Computed values

formula	symmetry	system	functional	remark	result	lab value
NaCl-type CaTe	-	ε_[001] = +1%, uniaxial	WC	-	V/N 31.4 A^3/atom	unstrained CaTe (Fm-3m): volume = 31.93 Å³/atom (diffraction)
trigonal Ge3Si3Sn2	#156	-	HSEsol	-	calculated min. direct gap 0.158 eV	-
Nb5MoC3N3	P3m1	+1.5% biaxial strain in the (0001) plane	MS2	-	density of states N(E) averaged over approximately EF ± 0.4 eV 0.456 states/eV per atom	-
hexagonal MoSe4Ti	#187	ε_[0001] = -1.5%, uniaxial	PBE+D3(BJ)	-	V/N 20.1 A^3/atom	-
orthorhombic FeNiPdPt	#47	-4.5% equibiaxial strain in (010)	LDA (VWN)	-	density of states N(E) averaged over approximately EF ± 0.2 eV 1.032 states/eV per atom; average Fermi velocity 2.873 10⁵ m/s; spin polarisation near the Fermi level -52.00 %; maximum local spin moment 3.029 μ_B	-
tetragonal Cl4NRe	#79	ε_[001] = +2.4%, uniaxial	r2SCAN+rVV10	-	calculated min. direct gap 1.351 eV	-
monoclinic Mo4S4SeTe3	#8	-0.8% equibiaxial strain in (100)	GLLB-SC	doubtful	hole effective mass (harmonic mean over directions) 1.391 m_0	-
tetragonal BaOSeSr	#123	-	PBEsol	-	calculated min. direct gap 1.634 eV	-
hexagonal Te2TiZr6	#189	-	MACE-MPA-0 (machine-learned potential)	-	elastic constant C44 56.38 GPa; isotropic Poisson ratio (VRH) 0.332; polycrystalline P-wave velocity 4.750 km/s; transverse sound velocity vt of the polycrystalline aggregate 2.384 km/s; Debye temperature (elastic) 284.6 K	-
hexagonal CSi	#194	-	GFN1-xTB (tight binding)	-	relative total energy (P63mc phase taken as zero) 853.9 meV atom⁻¹	-
LiNbSe3	C2/m	-	r2SCAN	-	formation energy -0.96 eV atom⁻¹	-
trigonal SeTeW	#164	-	HSE06@PBE	-	calculated min. direct gap 1.839 eV	-
tetragonal Al4ErFe8	#139	-	PBE	-	formation energy -0.23 eV atom⁻¹	-
orthorhombic NbSi4Ti3	#47	+1.5% equibiaxial strain in (001)	PBEsol	-	calculated energy band gap 0.00 eV	-
hexagonal CMo2N2Nb	#187	-	PET-OMAD-S (machine-learned potential)	-	G_VRH 191.7 GPa; Hill Young's modulus EH 481.2 GPa; elastic constant C11 542.3 GPa; elastic constant C12 191.8 GPa; elastic constant C13 200.7 GPa; elastic constant C33 696.6 GPa	-
L10 AlTi	-	ε_[100] = -2%, uniaxial	PBEsol	without LO-TO splitting	maximum zone-center phonon frequency (no LO-TO splitting) 311 cm^-1	-
CdZnS2	P3m1	-1.2% biaxial strain in the (10-10) plane	mBJ	-	average electron effective mass 0.30 m_0	-
tetragonal PPbSY	#123	-	vdW-DF-cx	-	elastic constant C33 173.3 GPa; elastic constant C44 24.32 GPa; isotropic Poisson ratio (VRH) 0.260; polycrystalline P-wave velocity 4.659 km/s; transverse sound velocity vt of the polycrystalline aggregate 2.653 km/s; Debye temperature (elastic) 303.8 K	-
cubic HgLi3	#225	-	PET-OMat-S (machine-learned potential)	-	V/N 17.4 A^3/atom	volume = 17.65 Å³/atom (diffraction)
hexagonal Mn2Nb	#194	ε_[11-20] = -1.5%, uniaxial	PBE	-	density of states N(E) averaged over approximately EF ± 0.4 eV 1.460 states/eV per atom; spin polarisation near the Fermi level 0.42 %; maximum local spin moment 0.532 μ_B; strain-induced change in total energy 1.873 meV atom⁻¹; uniaxial stress σ (positive in tension) -3.092 GPa	-
zinc-blende CSn	-	-	PBEsol	-	bulk modulus B0 135 GPa	-
BiScO3	R-3c	-	r2SCAN	-	formation energy -2.46 eV atom⁻¹	-
rhombohedral Fe4GeSi3	#146	+2% equibiaxial strain in (0001)	PBEsol	-	strain perpendicular to the (0001) plane -1.173 %	-
TiSnTaS6	P3m1	+2% biaxial strain in the (0001) plane	PBE+D3(BJ)	-	V/N 20.3 A^3/atom	-